Calculated properties

Task: estimate the SevenNet-0 (machine-learned potential) result for ordered Sn0.1Ge0.8Si0.1 [#8] (biaxially strained by +3% in the (001) plane).
Answer: strain energy per atom 7.458 meV atom⁻¹ and half-trace of the in-plane stress tensor (compression negative) 1.666 GPa

Task: estimate the mBJ result for LiNbO2 [P63/mmc].
Answer: conduction-band effective mass 1.87 mₑ

Q: What does DFT-LDA give for Pb4SeTe3 [R-3m] (+1.2% biaxial strain in the (0001) plane)?
A: The volume per atom is 31.6 Å^3/atom.

Task: estimate the LAK result for HfZrGe2O8 [#82] (biaxially strained by +2% in the (001) plane).
Answer: calculated Eg^dir 4.510 eV

Q: What does DFT (PBE) give for CoAuC2Se2 [#7] (ε_biax = -1.5% in the (001) plane, all other strains zero)?
A: The strain energy per atom is 5.323 meV atom⁻¹ and the half-trace of the in-plane stress tensor (compression negative) is -4.433 GPa.

Q: What does DFT (PBEsol) give for TiO [#221]?
A: The mass density is 4.848 g/cm3, the mean nearest-neighbour distance is 2.017 Å, the lattice parameter a is 4.033 Å and the shortest interatomic distance involving Ti is 2.017 Å.
Experiment gives TiO (Fm-3m) a density of 4.96 g/cm³ (14% vacancies on both cation and anion sites).

Task: estimate the PET-MAD-S 1.6 (machine-learned potential) result for Cd6S2SeTe3 [Cm] (+1% biaxial strain in the (001) plane).
Answer: volume per atom 30.8 Å^3/atom

Q: What does DFT (PBE) give for MgSn3O4 [P4/mmm]?
A: The formation energy from the elements is -1.30 eV/atom.

Q: What does PET-MAD-S 1.6 (machine-learned potential) give for AuScAg2 [#225]?
A: The volume per atom is 18.1 Å^3/atom.

Q: What does DFT (PBEsol) give for ordered Ge1.5Sn1.5N4 [#5]?
A: The calculated Eg^dir is 0.669 eV.

Task: estimate the DFT (PBE) result for KCr3O8 [#12].
Answer: largest atomic spin magnetic moment 2.662 μ_B

Task: estimate the LAK result for YNbO4 [Cmmm].
Answer: directionally averaged hole effective mass (harmonic mean) 2.287 mₑ, shear modulus (VRH average) 80.44 GPa, VRH-averaged elastic modulus E 210.1 GPa, Hill-averaged Poisson ratio 0.306 and vL (polycrystal) 7.567 km s⁻¹

Task: estimate the DFT (PBE) result for CrSi [P63/mmc] (spins alternating (0001) planes).
Answer: volume per atom 17.1 Å^3/atom
In the lab, CrSi (P213) shows a volume of 12.33 Å³/atom (diffraction).

Q: What does DFT (PBE) give for Ti3SnS8 [P-4m2] (at 5 GPa)?
A: The relative volume change is -5.909 %.

Task: estimate the HSE06@PBE result for ordered Mg0.5Zn0.5O [#123] (biaxially strained by -0.75% in the (001) plane).
Answer: calculated E_gap 3.59 eV
Measurements on Mg0.5Zn0.5O (alloy) find a band gap of 4.5 eV (film).

Q: What does DFT (PBE) give for ordered Ta0.25Nb0.75N [#187] (ε_[11-20] = -0.8%, uniaxial)?
A: The unit cell dimension c is 11.18 Å, the mass density is 10.02 g/cm3, the mean nearest-neighbour distance is 2.207 Å, the minimum distance from Nb to its nearest neighbors is 2.206 Å, the longest Nb–X distance (X = first-shell neighbor) is 2.225 Å and the mean ε_trans is 0.196 %.

Q: What does DFT (PBEsol) give for TlPO3 [#114] (ε_[001] = +1%, uniaxial)?
A: The volume per atom is 16.0 Å^3/atom.

Task: estimate the DFT (PBEsol) result for Ba3HfTi2O9 [P4/mmm] (at 3 GPa) (remark: doubtful).
Answer: directionally averaged hole effective mass (harmonic mean) 1.127 mₑ

Q: What does MS2 give for Cd6SeSTe4 [C222]?
A: The calculated E_gap is 0.82 eV.

Task: estimate the r2SCAN meta-GGA result for KLaH2 [#164].
Answer: formation energy from the elements -0.25 eV/atom

Task: estimate the PBE+D3(BJ) result for tetragonal BiOCl [#129].
Answer: mass density 7.731 g/cm3, mean nearest-neighbour distance 2.576 Å, lattice parameter a 3.907 Å, unit cell dimension c 7.328 Å and ⟨dNN⟩ (Cl site, 17-fold coordination) 3.428 Å
Measurements on it find a density of 7.72 g/cm³ (tetragonal, 298 K) and a = 3.891, c = 7.369 Å (PbFCl type, 299 K).

Task: estimate the DFT (PBEsol) result for InAlO3 [#155] (biaxially strained by +1.6% in the (11-20) plane).
Answer: strain energy per atom 5.151 meV atom⁻¹ and half-trace of the in-plane stress tensor (compression negative) 4.946 GPa

Q: What does DFT-LDA give for ScB2 [P6/mmm] (on the lattice of YB2)?
A: The near-Fermi-level density of states (DOS, window half-width ≈ 0.2 eV) is 0.374 states/eV per atom and the mean Fermi speed is 5.458 10⁵ m/s.

Task: estimate the rev-vdW-DF2 result for BaZrO2 [#160] (ε_[0001] = -2%, uniaxial).
Answer: volume per atom 20.5 Å^3/atom